* Ag₃CuBa₂O₄ in C2/m, no. 12: MACE-MPA-0 (machine-learned potential) formation enthalpy -1.3 eV/atom
* alpha-AuTi, +1.6% uniaxial strain along [001]: rev-vdW-DF2 cell volume per atom 17 Å³ per atom; vs experiment: unstrained AuTi (Pm-3m): volume 17.23 Å³/atom (diffraction)
* ordered Ga₀.₂₅In₀.₇₅P₀.₂₅As₀.₇₅ in Cm, no. 8: r2SCANh calculated minimum direct band gap 0.737 eV
* ZnCoSr₂O₂Se₂ in P3m1, no. 156, -1% uniaxial strain along [11-20]: LDA+U (remark: not the ground state) largest atomic spin magnetic moment 2.456 Bohr magnetons
* ordered Mg₀.₆Zn₀.₄O in C2/m, no. 12, +1.5% biaxial strain in the (010) plane: DFT-HSE06 cell volume per atom 10 Å³ per atom
* YbHgSn in P63mc, +2% biaxial strain in the (0001) plane: HSE03 calculated VBM–CBM gap 0.0 eV
* TiGa2Al in I-4m2, on the lattice of ZrGa2Al: DFT-r2SCAN phonon-limited in-plane resistivity ρ_ab at 300 K 14.79 μΩ-cm, c-axis resistivity due to electron-phonon scattering at 300 K 17.90 μΩ-cm, e-ph coupling constant 0.267, electronic MFP λ_e (T = 300 K) 10.16 nm
* Al₃InSc₂N₆ in P3̄m1, no. 164: DFT-PBEsol formation enthalpy -1.3 eV/atom
* BaSrHgP2 in Cmc21: DFT-HSE06 calculated minimum direct band gap 1.028 eV
* Zn₄Cu₆VTa in I4/mmm, no. 139, at 10 GPa: DFT-HSE06 (remark: doubtful: it relaxed to a cell whose proportions differ from the given one's by over 8%) cell volume per atom 12 Å³ per atom
* φ-AgIn2 in I4/mcm: DFT-PBEsol formation enthalpy -0.1 eV/atom
* Ni5Sn in Cmmm: vdW-DF-C09 near-Fermi-level density of states (DOS, window half-width ≈ 0.4 eV) 1.476 states/eV per atom